Simulation summary

Crystal  Space group  System  experimental value  Method  Remark  Result
SrPbTi2O6  P4mm, #99  -  -  PBEsol  -  calculated Eg (direct) 2.077 eV
C15 NbCo2  Fd-3m, #227  biaxially strained by +3% in the (001) plane  -  PBE  -  DOS near EF (about ±0.2 eV) 1.647 states/eV per atom; degree of spin polarisation around EF -10.73 %; largest local magnetic moment (spin contribution) 0.329 μB; average in-plane stress (tensile positive) 9.541 GPa
CoPdPt2Ge2Si2  I4mm, #107  (001) plane strained biaxially by +1.5%, remaining dimensions unchanged  -  PBEsol  -  average nearest-neighbor distance 2.419 angstrom; minimum distance from Co to its nearest neighbors 2.295 angstrom; maximum first-shell bond length around cobalt 2.541 angstrom
TiTaNb2Ir8  R3m, #160  -  -  PET-OMat-S (machine-learned potential)  -  mean atomic volume 16.3 Å3/atom
SnSiO4  Cmmm, #65  biaxially strained by +0.5% in the (010) plane  -  rigid-ion Morse (force field)  -  mean atomic volume 10.2 Å3/atom
RbK7Co2O6  C2/m, #12  -  -  r2SCAN  -  calculated lowest unoccupied minus highest occupied band energy on the Brillouin-zone sampling grid (can exceed the band gap, 0 if smaller than 0.1 eV) 0.34 eV
Ru2RhCo  Pmm2, #25  biaxially strained by +3% in the (001) plane  -  PET-OMat-S (machine-learned potential)  -  strain energy per atom 32.43 meV per atom; average in-plane stress (tensile positive) 12.48 GPa
YCo3B2  P6/mmm, #191  biaxially strained by +3% in the (0001) plane  -  PBE  -  out-of-plane strain ε⊥ for the (0001) orientation -3.019 %
ScGaIn2O6  R3, #146  +5.4% shear deformation between [11-20] and [0001]  -  PBEsol  -  average nearest-neighbor distance 2.023 angstrom; minimum distance from Ga to its nearest neighbors 1.953 angstrom; maximum first-shell bond length around gallium 2.162 angstrom
B3 ZnO  -  [111] axis strained by +1.6%, remaining dimensions unchanged  unstrained ZnO (P63mc): highest zone-centre phonon 551.7 cm⁻¹ (single crystal, 10 K, inelastic neutron scattering)  PBE  without LO-TO splitting  highest-frequency Γ mode without LO–TO splitting 350 1/cm
ReCuPt4Ga2  R-3m  -  -  WC  -  calculated band gap 0.00 eV
TiN  Fm-3m, #225  lattice fixed to that of HfN  -  RPBE  -  DOS near EF (about ±0.2 eV) 0.600 states/eV per atom; mean Fermi speed 5.354 10⁵ m/s
HfWO5  I4mm, #107  -  -  LDA  doubtful: it includes the strain energy of another functional's geometry  E_f -2.85 eV atom⁻¹
SnSi4C5  I-4  -  -  PBEsol  -  harmonic average of the effective mass of holes over crystal directions 0.478 m_0; G_VRH 159.9 GPa; Hill Young's modulus EH 379.6 GPa; second-order elastic constant C11 382.4 GPa; second-order elastic constant C12 93.13 GPa
ZrTi2NbN4  Cmmm, #65  -  -  PET-MAD-S 1.6 (machine-learned potential)  -  bulk elastic modulus 242 GPa
CsLiO  Cmcm  -  -  MACE-MPA-0 (machine-learned potential)  doubtful: it relaxed to a cell whose proportions differ from the given one's by over 8%; without LO-TO splitting  highest-frequency Γ mode without LO–TO splitting 845 1/cm